Computed values

According to DFT-r2SCAN, tetragonal AgO₄Os (#82) (remark: doubtful: it relaxed to a cell whose proportions differ from the given one's by over 8%; without LO-TO splitting) has a maximum zone-center phonon frequency (no LO-TO splitting) of 899 1/cm.

According to DFT-HSE06, trigonal Cs₄PbSb₄Sn₃ (#156) (-2.4% (10-10) biaxial strain, out-of-plane dimension fixed) (remark: without LO-TO splitting) has a maximum zone-center phonon frequency (no LO-TO splitting) of 171 1/cm.

At the optPBE-vdW level, 1T-PdSe2 (P-3m1) (at 4 GPa) (remark: without LO-TO splitting) shows a maximum zone-center phonon frequency (no LO-TO splitting) of 220 1/cm. Experiment gives PdSe2 (orthorhombic puckered pentagonal layered, Pbca) at ambient pressure a highest zone-centre phonon of 271.5 cm⁻¹ (300 K, Raman).

At the PET-OMat-S (machine-learned potential) level, trigonal Cd₂Mg₂S₃Se (#156) (remark: without LO-TO splitting) shows a maximum zone-center phonon frequency (no LO-TO splitting) of 352 1/cm.

At the DFT-r2SCAN level, monoclinic K₂SSbScTe₃ (#6) (remark: without LO-TO splitting) shows a maximum zone-center phonon frequency (no LO-TO splitting) of 247 1/cm.

According to DFT-PBEsol, CsCl-type InRh (remark: without LO-TO splitting) has a maximum zone-center phonon frequency (no LO-TO splitting) of 179 1/cm.

At the DFT-r2SCAN level, rhombohedral CaCl₆GeNa₂ (#146) (remark: without LO-TO splitting) shows a maximum zone-center phonon frequency (no LO-TO splitting) of 241 1/cm.

According to DFT-PBEsol, trigonal C₆Hf₂Ta₃V (#156) (remark: without LO-TO splitting) has a maximum zone-center phonon frequency (no LO-TO splitting) of 710 1/cm.

According to HISS, Pd2PtSn (P4/mmm) (-3% biaxial strain in the (001) plane) (remark: without LO-TO splitting) has a maximum zone-center phonon frequency (no LO-TO splitting) of 229 1/cm.

According to r2SCAN+rVV10, orthorhombic MoSe₈TiW₂ (#25) (remark: without LO-TO splitting) has a maximum zone-center phonon frequency (no LO-TO splitting) of 333 1/cm.

At the DFT-r2SCAN level, tetragonal Ba₃In₂O₆ (#139) (remark: without LO-TO splitting) shows a maximum zone-center phonon frequency (no LO-TO splitting) of 567 1/cm.

At the PET-MAD-S 1.6 (machine-learned potential) level, Zr2As2S (I4/mmm) (remark: without LO-TO splitting) shows a maximum zone-center phonon frequency (no LO-TO splitting) of 417 1/cm.

According to DFT-PBEsol, InS (Pnnm) (-0.5% biaxial strain in the (100) plane) (remark: without LO-TO splitting) has a maximum zone-center phonon frequency (no LO-TO splitting) of 320 1/cm. When unstrained InS (Pnnm) is measured, the highest zone-centre phonon is 317.6 cm⁻¹ (single crystal, 300 K, Raman scattering).

At the DFT-HSE06 level, Na4InI5 (Immm) (remark: without LO-TO splitting) shows a maximum zone-center phonon frequency (no LO-TO splitting) of 151 1/cm.

At the DFT-PBEsol level, CsAuMgTe2 (Cmme) (+1.5% biaxial strain in the (010) plane) (remark: without LO-TO splitting) shows a maximum zone-center phonon frequency (no LO-TO splitting) of 277 1/cm.

At the DFT-HSE06 level, CuAu-ordered copper indium sulfide (#115) (+1% (001) biaxial strain, out-of-plane dimension fixed) (remark: without LO-TO splitting) shows a maximum zone-center phonon frequency (no LO-TO splitting) of 299 1/cm. Experimentally, unstrained CuInS2 (I-42d) has a highest zone-centre phonon of 328 cm⁻¹ (infrared spectroscopy).

According to DFT-r2SCAN, monoclinic Mg₃Sn₂Te₅ (#12) (remark: without LO-TO splitting) has a maximum zone-center phonon frequency (no LO-TO splitting) of 206 1/cm.

At the DFT-PBEsol level, trigonal GeNaP (#156) (remark: without LO-TO splitting) shows a maximum zone-center phonon frequency (no LO-TO splitting) of 362 1/cm.

According to DFT-PBEsol, monoclinic CN₂Ti₂V (#8) (remark: without LO-TO splitting) has a maximum zone-center phonon frequency (no LO-TO splitting) of 641 1/cm.

At the DFT-HSE06 level, trigonal AlAs₂NSb₂ (#156) (remark: without LO-TO splitting) shows a maximum zone-center phonon frequency (no LO-TO splitting) of 405 1/cm.

At the PET-OMAD-S (machine-learned potential) level, tetragonal H₅IrSr₂ (#107) (remark: without LO-TO splitting) shows a maximum zone-center phonon frequency (no LO-TO splitting) of 1938 1/cm.

At the DFT-PBEsol level, orthorhombic CaCdCu₄O₆ (#25) (under biaxial strain of -1.5% in the (100) plane) (remark: without LO-TO splitting) shows a maximum zone-center phonon frequency (no LO-TO splitting) of 617 1/cm.

At the DFT-r2SCAN level, LaIrAs (I41md) (remark: without LO-TO splitting) shows a maximum zone-center phonon frequency (no LO-TO splitting) of 236 1/cm.

At the PBEsol+D3(BJ) level, cubic Fr₂H₆Pd (#225) (under an applied pressure of 3 GPa) (remark: without LO-TO splitting) shows a maximum zone-center phonon frequency (no LO-TO splitting) of 1982 1/cm.

At the PET-MAD-S 1.6 (machine-learned potential) level, hexagonal molybdenum phosphide (MoP) (#187) (+1.6% axial strain in the [1-100] direction) (remark: without LO-TO splitting) shows a maximum zone-center phonon frequency (no LO-TO splitting) of 369 1/cm. As measured, unstrained MoP (P-6m2) has a highest zone-centre phonon of 409 cm⁻¹ (single crystal, Raman at room temperature).

According to DFT-r2SCAN, monoclinic Ge₆Si₃Sn (#8) (shear strain of +1.12% between the [010] and [100] directions) (remark: without LO-TO splitting) has a maximum zone-center phonon frequency (no LO-TO splitting) of 400 1/cm.

At the DFT-r2SCAN level, cubic CuIr₂Sn (#225) (remark: without LO-TO splitting) shows a maximum zone-center phonon frequency (no LO-TO splitting) of 200 1/cm.

According to DFT-r2SCAN, orthorhombic IrRuY (#74) (under biaxial strain of +1.5% in the (001) plane) (remark: without LO-TO splitting) has a maximum zone-center phonon frequency (no LO-TO splitting) of 228 1/cm.

According to GFN1-xTB (tight binding), hexagonal CSi₅ (#187) (-3% axial strain in the [1-100] direction) (remark: without LO-TO splitting) has a maximum zone-center phonon frequency (no LO-TO splitting) of 650 1/cm.

At the r2SCAN+D3(BJ) level, monoclinic Cl₄NaOV (#5) (remark: without LO-TO splitting) shows a maximum zone-center phonon frequency (no LO-TO splitting) of 935 1/cm.

According to MEAM (force field), orthorhombic CoMn₃ (#47) (remark: without LO-TO splitting) has a maximum zone-center phonon frequency (no LO-TO splitting) of 230 1/cm.

According to DFT-r2SCAN, tetragonal As₂LaNiPd (#119) (under biaxial strain of +1% in the (110) plane) (remark: without LO-TO splitting) has a maximum zone-center phonon frequency (no LO-TO splitting) of 221 1/cm.